Calculated properties

[BEEF-vdW] SrLa2Pd9 (R-3m, No. 166): density of states within about 0.4 eV of the Fermi level = 0.535 states/eV per atom
[HSE06] KAgO2 (Pmmm, No. 47), biaxially strained by -3% in the (001) plane: volume = 15.4 Å³/atom
[SCAN+rVV10] Re3S4Te2 (P3m1, No. 156): volume = 20.7 Å³/atom
[AM05] Zr2WTi2C5 (R3m, No. 160), +1% uniaxial strain parallel to [0001]: density of states within about 0.2 eV of the Fermi level = 0.252 states/eV per atom
[PBEsol] MgVO3 (Cmcm, No. 63): largest spin moment on one atom = 0.992 μB, median energy of the optical transitions = 6.499 eV
[PET-OMat-S (machine-learned potential)] Si4Ge7C5 (Pm): shear modulus (Hill average) = 38.59 GPa, Young's modulus (Hill average) = 96.91 GPa, Poisson's ratio (Hill average) = 0.256, longitudinal speed of sound in a polycrystal = 5.197 km/s, transverse speed of sound in a polycrystal = 2.978 km/s, elastic Debye temperature = 389.0 K
[PBEsol] CsSn2Br5 (I4/mcm, No. 140), +3% uniaxial strain parallel to [110]: volume = 33.6 Å³/atom; vs measured: unstrained CsSn2Br5 (I4/mcm): volume = 34.36 Å³/atom (diffraction)
[r²SCAN] alpha-silver antimony sulfide (C2/c, No. 15), biaxially strained by -2.4% in the (100) plane: longest distance from S to its first shell of neighbours = 2.635 Å, strain normal to the (100) plane = 2.626 %
[r²SCAN] K4TlInCl6 (C2/m, No. 12): calculated smallest direct gap = 3.728 eV
[r²SCAN] ordered Hf1.5Zr0.5P2O (Amm2, No. 38): density = 5.040 g/cm³, mean distance to the nearest neighbour = 2.172 Å, lattice constant a = 6.990 Å, lattice constant b = 6.976 Å, lattice constant c = 10.57 Å, mean distance from the P site to its 4 nearest neighbours = 2.576 Å
[PBEsol] Cs2FeF6 (P-3m1, No. 164), antiferromagnetic order between adjacent (10-11) planes: volume = 17.9 Å³/atom
[LDA] InSbSe2 (R-3m, No. 166): bulk modulus = 47 GPa
[HSE06+D3] gamma-glycine (C2H5NO2) (P31) (remark: doubtful): hole mass (harmonic mean over directions) = 5.091 m_e
[r²SCAN] V2MoO6 (P-31m), on the lattice of Ta2MoO6: spin polarisation near the Fermi level = 100 %
[LDA] CuS2 (R-3m): volume = 15.0 Å³/atom; vs measured: CuS2 (P21): volume = 15.50 Å³/atom (293 K, diffraction)
[MN12-SX] Al2NAs (Pmma, No. 51), same cell size and shape as Al2NP: calculated smallest direct gap = 1.087 eV